Computed values

Rh3Sn (space group Pmmn)
functional: GGA-PBE
volume per atom: 15.5 Å³/atom

BiBr6Rb3 (space group P21/c)
functional: r2SCAN+rVV10
ρ_calc: 4.08 g/cm^3
energy above the lowest-energy combination of other phases: 23 meV/atom
cohesive energy Ec: 2.94 eV per atom
lab value: BiBr6Rb3 (phase not stated): density 4.19 g/cm³ (single crystal)

MnVO3 (space group P-1), transition: Néel
functional: r2SCAN linear response
Curie-Weiss temperature from linear response: -154 K
lab value: Curie-Weiss temperature -430 K (MnVO3 I, triclinic distorted ilmenite, dc susceptibility)

CoPtO4 (space group P21/c)
functional: r²SCAN
volume per atom: 8.9 Å³/atom

F4LiSb (space group I41/a)
functional: r2SCAN+rVV10
formation energy per atom: -2.66 eV per atom

BaSrI3 (space group Cc)
functional: r2SCAN+rVV10
formation energy per atom: -1.81 eV per atom

ErPdTl (space group P-62m)
functional: GGA-PBE
ρ_calc: 11.92 g/cm^3
energy above the lowest-energy combination of other phases: 25 meV/atom
Fermi-level density of states: 0.82 per eV per atom

Sc3Au4Al2 (space group Amm2)
functional: r²SCAN
formation energy per atom: -0.82 eV per atom

As4Co3Li5 (space group P-42m), double counting: fixed, kelvin: 600
functional: PBEsol+DMFT at 600 K with a fixed double counting
percentage of magnetic-ion-derived states at the poorer edge of the DMFT gap Eg, reported as 0 if Eg is zero or set by a wide band: 0.0 %

Heusler Ni2MnSb (space group Fm-3m)
functional: r²SCAN
ρ_calc: 8.91 g/cm^3
energy above the lowest-energy combination of other phases: 109 meV/atom
cohesive energy Ec: 3.96 eV per atom
Fermi-level density of states: 0.51 per eV per atom

Ni4O8Sr (space group R-3m)
functional: r2SCAN+U
ρ_calc: 4.50 g/cm^3

ferroelectric NNaO2
functional: DD-r2SCANH
difference between the lowest direct and fundamental band gaps (E_dir − Eg) in DD-r2SCANH: 0.20 eV

FeSSb (space group Fdd2), spin-paired calculation
functional: GGA-PBE
compression modulus: 120 GPa

Ir3LaSi2 (space group P6/mmm)
functional: r²SCAN
formation energy per atom: -1.01 eV per atom

Cu2TiAl (space group I4/mmm)
functional: r²SCAN
volume per atom: 13.4 Å³/atom
lab value: Cu2TiAl (Fm-3m): volume 13.66 Å³/atom (diffraction)

B6La (space group Pm-3m)
functional: GGA-PBE
formation energy per atom: -0.56 eV per atom
lab value: formation enthalpy -400 kJ/mol (cubic hexaboride)

AuK2NaO2 (space group Ibam)
functional: r²SCAN
net magnetic moment μ: 0.00 μB per atom

BrH3Sr2 (space group P-3m1)
functional: HSE
calculated lowest direct bandgap: 3.07 eV

GePd5Sm (space group P4/mmm)
functional: GGA-PBE
remark: 4f moments left out
net magnetic moment μ: 0.00 μB per atom

LuO6Sr2Ta (space group Fm-3m)
functional: r²SCAN
ρ_calc: 7.38 g/cm^3
energy above the lowest-energy combination of other phases: 49 meV/atom
cohesive energy Ec: 6.72 eV per atom

RbLaTc2O6 (space group Fm-3m)
functional: r²SCAN
ρ_calc: 6.83 g/cm^3
energy above the lowest-energy combination of other phases: 17 meV/atom
cohesive energy Ec: 5.65 eV per atom

K2NiPt2S4 (space group Fmmm)
functional: r²SCAN
ion-clamped dielectric constant (r²SCAN): 6.31

Al7Cs3O12 (space group R3m)
functional: r²SCAN
formation energy per atom: -2.87 eV per atom

Cd3Se4Tl2 (space group C222)
functional: HSEsol
calculated lowest direct bandgap: 1.99 eV
ρ_calc: 7.00 g/cm^3
energy above the lowest-energy combination of other phases: 112 meV/atom